With PBE+D3(BJ), we obtain for Sb substituting for Te (site 4 of 8) in WMoTe4 (Pm) (1 in 16) (remark: doubtful: the k-mesh, or the interpolation on it, may be too coarse) a density of electronic states g(E) within roughly 0.4 eV on either side of the Fermi level of 0.331 states/eV per atom.
With MACE-MPA-0 (machine-learned potential), we obtain for Ba3B6SnGeO16 (No. 1) an arithmetic mean of the Voigt and Reuss shear moduli of 29.61 GPa, a Young's modulus (Voigt–Reuss–Hill average) of 77.27 GPa, a max. Γ phonon freq. (computed cell) of 1313 cm-1, an alloy formation enthalpy from the P-1 parent compounds Ba3B6Ge2O16 and Ba3B6Sn2O16 of 6.374 meV atom⁻¹, a ν_VRH of 0.305 and a longitudinal sound velocity v_l (polycrystalline) of 4.867 km s⁻¹.
Calculations on rhombohedral chromium sesquiselenide with HSE06 hybrid DFT yield a largest local spin magnetic moment μ_spin of 3.298 μ_B. When it is measured, the ordered moment is 2.6 μB (for Cr, 6.5 K, quoted from the magnetic structure study of Adachi et al.).
With PBE+D3(BJ), we obtain for a 2D sheet of aurous bromide (No. 138) (1L nanosheet) a CBM effective mass of 1.62 m_0.
With HSE06+D3(BJ), we obtain for SnGeN2(010) (No. 46) (film 7.7 angstroms in thickness) a calculated VBM–CBM gap of 2.09 eV.
With MACE-MPA-0 (machine-learned potential), we obtain for CaAl2Si2 (No. 164) a ΔE_f of -0.31 eV per atom.
With PET-OMAD-S (machine-learned potential), we obtain for the (010) surface of WMo (Pmm2) (15.6 Å film) a surface energy γ of 3.25 J m⁻².
With DFT (PBE), we obtain for Sc2AlN3(001) (No. 12) (film 17.7 angstroms in thickness) a CBM depth below vacuum of 2.92 eV.
Calculations on Zn-site Cd in MgZnSe2 (No. 156) (on 1 of 9 sublattice sites) with HSE06@PBE yield a calculated width of the largest electronic gap close to E_F of 2.687 eV and a calculated gap between the highest occupied and lowest unoccupied levels of 2.687 eV.
Calculations on Hg-site Cd in Cu2HgBr4 (No. 121) (on 1 of 5 sublattice sites) with r2SCAN meta-GGA yield a substitution energy E_sub of -1.34 eV.
With r2SCAN meta-GGA, we obtain for vanadium-site Sn (site 2 of 2) in a sheet of V2MoO8 (on 1 of 6 sublattice sites) a total spin moment m_s of the cell of 1 μ_B and a largest local spin magnetic moment μ_spin of 0.836 μ_B.
With DFT-LDA, we obtain for strontium disilicide(110) (No. 141) (film 6.1 angstroms in thickness) a work function Φ of 3.56 eV.
Calculations on a neutral S-on-Se antisite in a sheet of Ge2SSe (32-atom host supercell) with DFT (PBE) yield a CBM depth below vacuum of 3.34 eV.
With SevenNet-l3i5 (machine-learned potential), we obtain for a neutral As-on-In antisite (site 2 of 3) in In6AlAs7 (No. 119) (28-atom cell, μ_i = μ_i(pure element)) a formation energy E_f of 1.20 eV.
With DFT (PBE), we obtain for Ni-site Li in nickel monoaluminide (No. 166) (on 1 of 16 sublattice sites) a density of electronic states g(E) within roughly 0.4 eV on either side of the Fermi level of 0.493 states/eV per atom.
With DFT (PBE), we obtain for GaB2P3 (No. 36) a bulk modulus K of 122 GPa.